Computed values

| Formula | Symmetry | Case | Method | Remark | E_f [eV per atom] | lab value |
|---|---|---|---|---|---|---|
| MnFe4Al3 | P4/mmm | - | hybrid DFT (HSE06) | doubtful: it relaxed to a cell whose proportions differ from the given one's by over 8% | -0.10 | - |
| tetragonal FeRh4AgGa2 | #123 | - | DFT (r2SCAN) | - | -0.39 | - |
| hexagonal YZnGa | #187 | - | PET-OMAD-S (machine-learned potential) | - | -0.61 | - |
| monoclinic Cu2HgSnSeTe3 | #8 | - | DFT (r2SCAN) | - | -0.22 | - |
| Mo2FeTe4 | P-1 | - | hybrid DFT (HSE06) | - | -0.12 | - |
| triclinic C22H32S4 | #2 | - | rVV10 | - | -0.13 | - |
| cubic Pt3Sn | #225 | - | DFT (r2SCAN) | - | -0.25 | Pt3Sn (Pm-3m): formation enthalpy = -200 kJ/mol, or -0.52 eV per atom (give or take 0.022, at 298 K, by direct calorimetry) |
| Ag8InSn2 | C2/m | - | DFT (PBEsol) | - | -0.03 | - |
| orthorhombic Zr3TiHf2Ge4 | #38 | - | r2SCAN+rVV10 | - | -0.84 | - |
| Ba2ZnSeO6 | Fm-3m | - | PBEsol+D3(BJ) | - | -1.95 | - |
| rhombohedral Li2TeBr6 | #148 | - | PBEsol+D3 | doubtful: it includes the strain energy of another functional's geometry | -1.18 | - |
| tetragonal KHBr2 | #140 | - | DFT (r2SCAN) | - | -1.24 | - |
| Ru3CuAl2 | P3m1 | - | DFT (PBEsol) | - | -0.11 | - |
| orthorhombic Hf2Mn2Zn | #71 | - | vdW-DF-cx | - | -0.12 | - |
| C14H4Te12 | P21 | - | DFT (LDA) | doubtful: it includes the strain energy of another functional's geometry | 0.86 | - |
| monoclinic La2PdPtGa2N2 | #11 | - | DFT (r2SCAN) | - | -1.14 | - |
| trigonal Zr2PtS6 | #164 | - | r2SCAN+D3(BJ) | - | -1.41 | - |
| monoclinic ZnAl2SnN4 | #6 | - | DFT (LDA) | doubtful: it includes the strain energy of another functional's geometry | -0.90 | - |
| tetragonal In2Au4SbAs | #139 | - | SCAN+rVV10 | - | -0.16 | - |
| orthorhombic ZrNbZn6 | #38 | - | r2SCAN+SOC | doubtful: it includes the strain energy of another functional's geometry | -0.23 | - |
| trigonal Ru2NiSi2 | #156 | - | MACE-MPA-0 (machine-learned potential) | - | -0.05 | - |
| trigonal Ca3ZrTi2O9 | #164 | - | SevenNet-l3i5 (machine-learned potential) | - | -3.08 | - |
| rhombohedral BaBi2Sc2Se7 | #155 | - | DFT (PBEsol) | - | -0.92 | - |
| orthorhombic YTaN2O | #69 | - | DFT (r2SCAN) | - | -2.17 | - |
| Cd4AgAl3 | P4/mmm | - | PET-MAD-S 1.6 (machine-learned potential) | - | 0.10 | - |
| monoclinic Pd2Ga | #12 | - | PET-OMat-S (machine-learned potential) | - | -0.58 | Pd2Ga (Pnma): formation enthalpy = -193.2 kJ/mol, or -0.6675 eV/atom (powder, direct synthesis calorimetry) |
| trigonal In2Al4N3Sb3 | #156 | - | DFT (PBEsol) | - | -0.26 | - |
| A15 Nb3Sn | Pm-3n | - | DFT (r2SCAN) | - | -0.22 | NbSn0.3333 (alloy, Pm-3n): formation enthalpy = -21.59 kJ/mol (298 K, Knudsen effusion mass spectrometry at high temperature) |
| tetragonal NbZn2Sn | #123 | - | DFT (PBEsol) | - | -0.04 | - |
| hexagonal scandium monophosphide | #194 | from an initial WZ structure | AM05 | - | -1.24 | ScP (Fm-3m): formation enthalpy = -343 kJ/mol (298 K, Knudsen effusion at 1767-2209 K) |
| tetragonal Ag2NiSiTe4 | #121 | - | BLYP | doubtful: it includes the strain energy of another functional's geometry | 0.04 | - |
| tetragonal Ti3Cu4 | #139 | - | DFT (r2SCAN) | - | -0.14 | formation enthalpy = -68 kJ/mol, or -0.1 eV/atom (calorimetry) |